formula  space group  system  theory  remark  result  experiment
rhombohedral Pb$_3$Sn$_2$S$_2$Se$_3$(11$\bar{2}$0) surface  R$\bar{3}$m  t$_{film}$ = 6.4 Å  DFT (PBE)  -  ionization energy 4.2 eV  -
wurtzite MgS  P63mc  -  PET-MAD-S 1.6 (machine-learned potential)  -  bulk modulus K 58 GPa  MgS (Fm-3m): bulk modulus = 78.9 GPa (powder, high-pressure equation of state)
Sb4SeS3Te2  Pm  -  PBE+D3(BJ)  -  cell volume per atom 27 Å^3/atom  -
WMoVS6  Cm  sheet, 1 layer  rev-vdW-DF2  -  vacuum work function 6.0 eV  -
monoclinic In$_2$Ga$_3$AlSb$_4$As$_2$  Cm  -  DFT (PBEsol)  -  cell volume per atom 28 Å^3/atom  -
Ni  -  (0001) slab, thickness ~8 Å, Pd replacing the outermost Ni atoms  DFT-LDA  -  electronic DOS in a window of about ±0.2 eV centered on the Fermi energy 1.361 states/eV per atom; spin polarisation in the vicinity of the Fermi level -67.27 %; largest local spin magnetic moment μ$_{spin}$ 0.769 Bohr magnetons  -
NbTe4  P4/mcc  (110) surface, 9.2 Å film  DFT (PBE)  doubtful: it includes the strain energy of another functional's geometry  surface energy σ 0.2 J/m2  -
rhombohedral Y$_3$ScO$_6$  R3  Hf$_{Y}$ defect (site 2 of 3), 1 of 9 replaced  HSE06 hybrid DFT  -  theoretical largest E$_g$ near the Fermi energy 5.500 eV; theoretical energy of the lowest unoccupied state relative to the highest occupied state 0.363 eV  -
rhombohedral ordered Ga$_{0.5}$Al$_{0.5}$Sb  R3m  neutral Al$_{Ga}$ defect, 28 atoms/cell  HSE06@PBE  -  theoretical largest E$_g$ near the Fermi energy 0.975 eV; theoretical energy of the lowest unoccupied state relative to the highest occupied state 0.975 eV  -
C11b MoSi$_2$(001) surface  -  t$_{film}$ = 11.8 Å  DFT-LDA  doubtful: it includes the strain energy of another functional's geometry  surface energy σ 2.6 J/m2  -
hexagonal Sr$_2$Li$_2$AlSn  P6$_3$mc  -  DFT (PBEsol)  -  cell volume per atom 28 Å^3/atom  -
orthorhombic LiIr$_3$  Imm2  -  optB88-vdW  -  electronic DOS in a window of about ±0.2 eV centered on the Fermi energy 0.706 states/eV per atom; mean carrier speed at the Fermi energy 4.510 10⁵ m/s  -
fcc Al  -  neutral V$_{Al}$ defect, 27-atom supercell, elemental reference states  MEAM (force field)  -  defect formation energy 0.7 eV  Al (Fm-3m): vacancy formation energy = 15.2 kcal/mol
trigonal Te  P3221  (10-11) surface, 11.6 Å film  HSE06+D3(BJ)  -  theoretical E$_{gap}$ 0.0 eV  bulk Te (P3121): band gap = 0.34 eV (crystalline Te)
face-centered cubic Pt(110) surface  -  t$_{film}$ = 4.2 Å  DFT (PBE)  -  surface energy σ 2.0 J/m2  Pt (Fm-3m): mean surface energy = 2.28 J/m² (polycrystal)
orthorhombic TiNbGe$_4$(110) surface  F222  t$_{film}$ = 6.5 Å  r2SCAN meta-GGA  -  theoretical E$_{gap}$ 0.0 eV  -
trigonal NiCuAl  P3m1  Pt$_{Ni}$ defect, 1 of 9 replaced  LDA (VWN)  -  electronic DOS in a window of about ±0.4 eV centered on the Fermi energy 0.579 states/eV per atom  -
orthorhombic Ba$_2$CuO$_3$  Immm  -  PBEsol+U  -  electronic DOS in a window of about ±0.2 eV centered on the Fermi energy 0.119 states/eV per atom  -
monoclinic YScSi$_2$O$_7$  C2  neutral V$_{O}$ defect (site 3 of 4), 33 atoms/cell  DFT-LDA  -  average displacement of first-nearest-neighbor atoms away from the defect site -0.285 Å; displacement d$_{max}$ of the most displaced host atom 0.307 Å  -
A15 Mo$_3$Ir  -  -  DFT (PBEsol)  -  electronic DOS in a window of about ±0.4 eV centered on the Fermi energy 1.091 states/eV per atom  -
MnPtS4  P2/m  -  rev-vdW-DF2  -  average layer spacing d$_{avg}$ 5.111 Å  -
NiAl2  P-3m1  neutral Al vacancy, 27-atom cell, Ni-rich  DFT-LDA  doubtful: it includes the strain energy of another functional's geometry  defect formation energy 1.4 eV  -
rhombohedral BiGaO$_3$(11$\bar{2}$0) surface  R3c  t$_{film}$ = 5.5 Å  DFT (PBEsol)  -  ionization energy 5.2 eV  -
cubic Mg$_4$SnSiO$_8$  F$\bar{4}$3m  P$_{O}$ defect (next to 1 Si), 12.5% P doping  r2SCAN meta-GGA  -  net spin magnetization integrated over the cell 1 Bohr magnetons; largest local spin magnetic moment μ$_{spin}$ 0.377 Bohr magnetons  -
orthorhombic Cs$_2$O(001) surface  Pnnm  t$_{film}$ = 10.5 Å  DFT (PBEsol)  -  electron affinity (EA) 1.3 eV  Cs2O (R-3m): electron affinity = 0.6 eV (approximate)
MgGeAs2  Pna21  (010) surface, 4.2 Å film  HSE06@PBE  -  theoretical E$_{gap}$ 2.0 eV  -
WSSe  P-3m1  neutral S vacancy, 24-atom cell  PBE+D3(BJ)  -  average displacement of first-nearest-neighbor atoms away from the defect site -0.048 Å; displacement d$_{max}$ of the most displaced host atom 0.056 Å  -
rock-salt AlAs  -  Hg$_{Al}$ defect, 1 of 16 replaced  DFT-LDA  doubtful: it includes the strain energy of another functional's geometry  substitution energy E$_{sub}$ 1.2 eV  -
1T-TiSe$_2$  -  isolated sheet, 3-layer stack  DFT-LDA  -  electronic DOS in a window of about ±0.2 eV centered on the Fermi energy 0.327 states/eV per atom  -
bcc Fe(111) surface  -  t$_{film}$ = 4.0 Å  DFT-LDA  -  electronic DOS in a window of about ±0.2 eV centered on the Fermi energy 1.369 states/eV per atom; spin polarisation in the vicinity of the Fermi level 14.57 %; largest local spin magnetic moment μ$_{spin}$ 2.667 Bohr magnetons  -
cubic GaSb(110) surface  -  t$_{film}$ = 12.8 Å  PBE+D3(BJ)  doubtful: it includes the strain energy of another functional's geometry  surface energy σ 0.7 J/m2  -
orthorhombic Ru$_3$PtO$_8$  Cmmm  -  DFT (PBE)  doubtful: it includes the strain energy of another functional's geometry  enthalpy of formation -0.9 eV per atom  -